According to HSE06@PBE, cotunnite-type calcium hydride [Pnma] (under biaxial strain of -0.8% in the (010) plane) has a computed smallest direct gap of 5.020 eV.

According to DFT (PBE), Au2NiAg [F-43m] has an E_form of 0.13 eV per atom.

At the DFT (PBE) level, PbTi2SnO6 [P4/mmm] (at a pressure of 4.5 GPa) shows a hole eff. mass (directional harmonic avg.) of 0.406 m_e.

According to PBEsol+D3(BJ), beta-indium monoselenide [P6_3/mmc] (under biaxial strain of +1.5% in the (0001) plane) (remark: doubtful: the gap is so narrow that the bands may be crossed or inverted) has a computed VBM–CBM gap of 0.11 eV. In the lab, InSe (P63/mmc) shows a band gap of 1.34 eV (as the energy of the lowest free exciton, at 17 K, by optical absorption, on a single crystal).

According to DFT-LDA, dyscrasite (Ag3Sb) [Pmm2] has a bulk modulus B0 of 109 GPa.

According to DFT-LDA, BN [Fmm2] (-2.4% uniaxial strain along [100]) has an effective mass of electrons of 0.45 m_e.

According to PET-OMat-S (machine-learned potential), MnNi2Sb [P42/mmc] (remark: not the ground state) has a mean atomic volume of 14.4 A^3/atom. Measurements on MnNi2Sb (Fm-3m) find a volume of 13.50 Å³/atom (diffraction).

According to HSE06@PBE, PbHfO2S [P4/mmm] (at a pressure of 7.5 GPa) has a computed smallest direct gap of 1.862 eV.

According to PET-OMat-S (machine-learned potential), YAlB2N4 [Pm] has an E_form of -0.96 eV per atom.

According to MACE-MPA-0 (machine-learned potential), LaPd2Sb2 [P4/nmm] (under biaxial strain of -0.5% in the (100) plane) has a strain energy of 0.387 meV/atom and an average of the two in-plane principal stresses (tension taken as positive) of -0.536 GPa.

According to CHGNet 0.3.0 (machine-learned potential), thortveitite-type Mg2As2O7 [C2/m] (+1.6% uniaxial strain along [100], other dimensions held) has a strain energy of 0.959 meV/atom and an applied uniaxial stress (σ > 0 for tension) of 1.494 GPa.

According to DFT (PBE), orthorhombic chrome carbide has a mean atomic volume of 8.8 A^3/atom. When Cr3C2 (Pnma) is measured, the volume is 8.98 Å³/atom (diffraction).